Computed values

## SrBiAlTiO6 (R3)
r²SCAN results
formation enthalpy: -2.85 eV per atom

## NaSrBiO3 (P21/c)
r²SCAN+rVV10 results
formation enthalpy: -2.07 eV per atom

## Ag2TiS3 (P31m)
r²SCAN+rVV10 results
formation enthalpy: -0.77 eV per atom

## YCuTe2 (P-3m1)
r²SCAN+rVV10 results
formation enthalpy: -0.98 eV per atom

## IrPt5Zn3Al3 (P3m1)
MS2 results
formation enthalpy: -0.73 eV per atom

## Na3Ni2TaO6 (C2/m)
r²SCAN+U+rVV10 results
formation enthalpy: -2.11 eV per atom

## Bi3Ga5O12 (C2/c)
r²SCAN+rVV10 results
formation enthalpy: -1.73 eV per atom

## Co3Ni2Pt (P-1)
r²SCAN results
formation enthalpy: -0.03 eV per atom

## AlSi10C12P (P3)
r²SCAN results
formation enthalpy: -0.27 eV per atom

## VIrSi (F-43m)
r²SCAN results
formation enthalpy: -0.74 eV per atom

## CuNiF6 (P-1)
HSE results
formation enthalpy: -1.67 eV per atom

## Tl2Zr4N3 (R-3m)
r²SCAN results
formation enthalpy: -1.32 eV per atom

## ScBS3 (Pnma)
r²SCAN results
formation enthalpy: -1.22 eV per atom

## RbCuPdSe5 (P21/m)
r²SCAN results
formation enthalpy: -0.51 eV per atom

## TlYO3 (Ibca)
HSE results
formation enthalpy: -2.12 eV per atom

## Cd3BeTe4 (P63mc)
r²SCAN+rVV10 results
formation enthalpy: -0.48 eV per atom

## ZrIn2 (I41/amd)
r²SCAN results
formation enthalpy: -0.40 eV per atom
experimental value: formation enthalpy -114.6 kJ/mol (298 K, drop solution calorimetry in liquid aluminium)

## LiCuBeSnS4 (I-4)
HSE results
formation enthalpy: -0.84 eV per atom

## K2AgNbS4 (Fddd)
r²SCAN+rVV10 results
formation enthalpy: -1.17 eV per atom

## YTh2CN2 (P-3m1)
r²SCAN results
formation enthalpy: -1.35 eV per atom

## AgCd2AlS4 (Pmn21)
r²SCAN+rVV10 results
formation enthalpy: -0.84 eV per atom

## Na2CaOsN4 (I-42m)
r²SCAN results
formation enthalpy: -0.37 eV per atom

## NiGeSb2 (P21/c)
r²SCAN results
formation enthalpy: -0.10 eV per atom

## AgHg11Cd15Te20Se6 (R3m), treated as non-magnetic
r²SCAN+rVV10 results
formation enthalpy: -0.35 eV per atom